crystal  symmetry  functional  remark  result  observed
hexagonal Ru (0001)/cubic K2O (111) contact  -  r²SCAN+rVV10 with HSE06 band edges  this method failed a lab check: a barrier's change between two metals on one substrate  n-type SBH 2.59 eV; p-type SBH 0.623 eV  -
F-43m CuI(110) on P21/m HfSe3(001)  -  r²SCAN+rVV10 with HSE06 band edges  -  valence-band edge of CuI above that of HfSe3 0.562 eV; conduction-band edge of CuI above that of HfSe3 2.29 eV  -
hexagonal ZnO (11-20) on tetragonal AlInP2 (100) [zincblende (110)], fit 2  -  r²SCAN+rVV10  -  W_sep 1.35 J m-2; shortest interatomic distance across the interface 1.80 Å; interfacial dipole energy 0.207 eV  -
cubic KMgF3 (100) on orthorhombic Sr2Nb2O7 (010), fit 2  -  r²SCAN+rVV10  -  W_sep 1.02 J m-2; shortest interatomic distance across the interface 2.08 Å; interfacial dipole energy 0.0880 eV  -
rhombohedral AlF3 (0001) on rhombohedral Ga2O3 (0001), fit 3  -  r²SCAN+rVV10  -  W_sep 1.81 J m-2; shortest interatomic distance across the interface 1.88 Å; interfacial dipole energy 2.19 eV  -
tetragonal Hf2Si (001) on B1 NaI (100)  -  r²SCAN+rVV10  -  shortest interatomic distance across the interface 3.11 Å; interfacial dipole energy 2.29 eV  -
hexagonal WSe2 (0001) on orthorhombic ScAlN2 (100) [wurtzite (11-20)]  -  r²SCAN+rVV10  -  W_sep 0.510 J m-2; shortest interatomic distance across the interface 2.95 Å; interfacial dipole energy 0.571 eV  -
rhombohedral BaTiO3  -  DFT (r2SCAN)  -  V/N 13.0 Å3/atom  volume = 12.84 Å³/atom (diffraction)
V2CrFe  Fm-3m  DFT (r2SCAN)  -  highest magnetic moment on any atom 2.32 μB; volume magnetization μ0M 0.13 T; Fermi-level spin polarization magnitude 14 %  -
P-3m1 NiTe2(0001) on Fm-3m MgS(100)  -  r²SCAN+rVV10  this method failed a lab check: work of separation  W_sep 0.319 J m-2  -
Zr impurity in Cu  -  DFT (r2SCAN)  -  concentration coefficient of the stacking fault energy (SFE) -1.70 mJ/m² per at.%; γSF of the pure metal 51.1 mJ/m²; volume misfit of the solute atom 11.8 Å^3  -
cubic KCl (100) on cubic PbSe (100)  -  r²SCAN+rVV10  -  W_sep 0.445 J m-2; shortest interatomic distance across the interface 3.27 Å; interfacial dipole energy -0.778 eV  -
tetragonal CoPt (001)/tetragonal ZrO2 (001) contact, fit 2  -  r²SCAN+rVV10 with HSE06 band edges  this method failed a lab check: a barrier's change between two metals on one substrate  n-type SBH 1.32 eV; p-type SBH 4.38 eV  -
cubic ZrO2 (110) with a hexagonal GaN (11-20) overlayer, fit 3  -  r²SCAN+rVV10 with HSE06 band edges  -  valence-band edge of GaN above that of ZrO2 1.57 eV; conduction-band edge of GaN above that of ZrO2 -0.226 eV  the interface of GaN with ZrO2: valence band offset = 1 eV (GaN's edge is the higher, film, ZrO2 by atomic layer deposition, XPS), conduction band offset = 1.2 eV (ZrO2's edge is the higher, film, ZrO2 by atomic layer deposition, XPS)
RaLaFe2O5  P4/mmm  r²SCAN+U  -  highest magnetic moment on any atom 3.66 μB; volume magnetization μ0M 0.00 T; Fermi-level spin polarization magnitude 0.00 %; E(lowest non-FM order) − E(FM) -108 meV per magnetic atom  -
P6/mmm TaB2(0001) on P63mc GaN(0001)A, fit 2  -  r²SCAN+rVV10  -  shortest interatomic distance across the interface 2.07 Å; interfacial dipole energy -0.497 eV  -
hexagonal ScB2 (0001) on 4H SiC (0001)A, fit 2  -  r²SCAN+rVV10  -  shortest interatomic distance across the interface 1.44 Å; interfacial dipole energy -0.414 eV  -
cubic PbSe (100) on cubic SrSe (100)  -  r²SCAN+rVV10  -  W_sep 0.862 J m-2; shortest interatomic distance across the interface 3.08 Å; interfacial dipole energy 0.955 eV  -
Ho3Pt2Al4  P-6  DFT (PBEsol)  -  V/N 19.4 Å3/atom  -
cubic K2SiF6 (111) on palmierite-type Sr3V2O8 (0001)  -  r²SCAN+rVV10  -  W_sep 0.855 J m-2; shortest interatomic distance across the interface 2.66 Å; interfacial dipole energy 0.393 eV  -
cubic ScAl3 (100)/cubic SrO (100) contact  -  r²SCAN+rVV10 with HSE06 band edges  this method failed a lab check: a barrier's change between two metals on one substrate  n-type SBH 1.21 eV; p-type SBH 3.56 eV  -
interface of Ga0.6875In0.3125P with Zn0.75Hg0.25Se, (110) orientation, at the in-plane lattice constant of Ge  -  HSE06 + spin-orbit coupling  -  valence-band edge of Ga0.6875In0.3125P above that of Zn0.75Hg0.25Se 0.156 eV; theoretical energy gap of Ga0.6875In0.3125P 1.93 eV; theoretical energy gap of Zn0.75Hg0.25Se 1.46 eV  -
monoclinic TaON (100) with a trigonal La2O3 (01-11) overlayer  -  r²SCAN+rVV10 with HSE06 band edges  -  valence-band edge of La2O3 above that of TaON -0.412 eV; conduction-band edge of La2O3 above that of TaON 1.78 eV  -
trigonal Ti2O (0001)/cubic AlSb (110) contact, fit 3  -  r²SCAN+rVV10 with HSE06 band edges  this method failed a lab check: a barrier's change between two metals on one substrate  n-type SBH 0.768 eV; p-type SBH 0.786 eV  -
fcc Pt (110) on cubic GaN (110)  -  r²SCAN+rVV10  -  shortest interatomic distance across the interface 2.10 Å; interfacial dipole energy 0.572 eV  -
P63mc CdSe(10-10) on P21/c ZnAs2(100)  -  r²SCAN+rVV10  -  W_sep 0.389 J m-2; shortest interatomic distance across the interface 2.55 Å; interfacial dipole energy 0.367 eV  -
P-3m1 MgCl2(0001) on P-3m1 MgO2H2(0001)  -  r²SCAN+rVV10 with HSE06 band edges  -  valence-band edge of MgCl2 above that of MgO2H2 -3.43 eV; conduction-band edge of MgCl2 above that of MgO2H2 -2.97 eV  -
interface of InSb0.25As0.75 with Al0.875In0.125Sb, (001) orientation, at the in-plane lattice constant of Al0.875In0.125Sb  -  HSE06 + spin-orbit coupling  a layer has next to no gap  conduction-band edge of Al0.875In0.125Sb above that of InSb0.25As0.75 1.44 eV; valence-band edge of InSb0.25As0.75 above that of Al0.875In0.125Sb 0.00775 eV; theoretical energy gap of InSb0.25As0.75 0.0360 eV; theoretical energy gap of Al0.875In0.125Sb 1.49 eV  -
interface of Al0.5Ga0.5As0.875Sb0.125 with In0.5Ga0.5As0.625P0.375, (001) orientation, at the in-plane lattice constant of GaAs  -  HSE06 + spin-orbit coupling  -  conduction-band edge of In0.5Ga0.5As0.625P0.375 above that of Al0.5Ga0.5As0.875Sb0.125 -0.486 eV; valence-band edge of Al0.5Ga0.5As0.875Sb0.125 above that of In0.5Ga0.5As0.625P0.375 0.00862 eV; theoretical energy gap of Al0.5Ga0.5As0.875Sb0.125 1.66 eV; theoretical energy gap of In0.5Ga0.5As0.625P0.375 1.18 eV  -
Pnma LaYO3(100) on I-42d AgAlS2(101)  -  r²SCAN+rVV10  -  W_sep 1.60 J m-2; shortest interatomic distance across the interface 1.73 Å; interfacial dipole energy -2.00 eV  -
cubic TiW (110) [bcc (110)] on perovskite YScO3 (100)  -  r²SCAN+rVV10  this method failed a lab check: work of separation  W_sep 2.13 J m-2  -
tetragonal Rb2HgO2 (001) on cubic Ge (100), fit 2  -  r²SCAN+rVV10  -  W_sep 0.229 J m-2; shortest interatomic distance across the interface 3.56 Å; interfacial dipole energy -1.74 eV  -